| formula | space group | case | theory | remark | highest zone-center phonon frequency [cm-1] | experimental value |
|---|---|---|---|---|---|---|
| Zr2P2O | C2/m | -1% biaxial strain in the (100) plane | PET-MAD-S 1.6 (machine-learned potential) | without LO-TO splitting | 589 | - |
| YIr₂Zn | R3m | in the YCo₂Zn lattice | PBEsol | without LO-TO splitting | 272 | - |
| AgCuS | P6₃/mmc | in the NaCuS lattice | vdW-DF-cx | without LO-TO splitting | 248 | - |
| InSnSb | F4̄3m | - | PBEsol+D3(BJ) | without LO-TO splitting | 99 | - |
| PtZr₃SSe₇ | P3m1 | - | r²SCAN+D3(BJ) | without LO-TO splitting | 319 | - |
| Mg₅SSe₄ | R3m | - | r²SCAN | without LO-TO splitting | 377 | - |
| C2Cl4S2 | P21/c | - | PET-MAD-S 1.6+D3(BJ) (machine-learned potential) | without LO-TO splitting | 824 | - |
| WAg₂Cu | I4/mmm | - | PET-OMat-S (machine-learned potential) | without LO-TO splitting | 192 | - |
| ramsdellite TiO2 | Pnma | at 5 GPa | r²SCAN | without LO-TO splitting | 897 | TiO2 (P42/mnm) at ambient pressure: highest zone-centre phonon = 828 cm⁻¹ (300 K, polarised Raman) |
| Nb₄ZrS₉Te | P3m1 | - | HSE06+D3(BJ) | without LO-TO splitting | 426 | - |
| YAuS2 | P2/m | - | r²SCAN | without LO-TO splitting | 338 | - |
| Sn₅Si₂C | P3m1 | at a pressure of 2 GPa | HSE06 | without LO-TO splitting | 718 | - |